Calculated properties

As measured, Ru (P63/mmc) has a volume of 13.57 Å³/atom (diffraction). hcp Ru was studied in optB86b-vdW, where its V/N equals 13.5 Å³ per atom. Within DFT-PBE, intermetallic Zr₆Fe₇Zn₁₆ [#225] is found to have a V/N of 15.4 Å³ per atom. wurtzite GaSb [P63mc] was studied in PET-OMat-S+D3(BJ) (machine-learned potential), where its V/N equals 28.8 Å³ per atom. intermetallic KEuPd₅Ag₅ [#35] was studied in PET-OMat-S (machine-learned potential), where its V/N equals 20.5 Å³ per atom. In the lab, NaCuO (I4/m) shows a volume of 15.31 Å³/atom (diffraction). NaCuO (sodium copper oxide) [#123] was studied in SevenNet-l3i5 (machine-learned potential), where its V/N equals 14.5 Å³ per atom. As measured, unstrained LuTaO4 (P2/c) has a volume of 11.92 Å³/atom (diffraction). Within SevenNet-l3i5 (machine-learned potential), M'-LuTaO₄ [#13] (+0.5% uniaxial strain along [010]) is found to have a V/N of 12.6 Å³ per atom. Within DFT-PBEsol, As1 O6 Pb1 Sb1 [#149] (-2.4% biaxial strain in the (0001) plane) is found to have a V/N of 13.5 Å³ per atom. ordered Mg₀.₅Zn₀.₅O [#123] (+0.75% biaxial strain in the (001) plane) was studied in DFT (LDA), where its V/N equals 9.5 Å³ per atom. intermetallic PdFe [#221] was studied in WC (remark: not the ground state), where its V/N equals 13.7 Å³ per atom. SiGe [P63/mmc] was studied in DFT-r2SCAN, where its V/N equals 17.9 Å³ per atom. Within SevenNet-l3i5 (machine-learned potential), Ag5CuSn2 [Pmm2] (-1.5% uniaxial strain along [100]) is found to have a V/N of 18.7 Å³ per atom. Within DFT-PBE, intermetallic Co₃Rh [#166] is found to have a V/N of 12.0 Å³ per atom.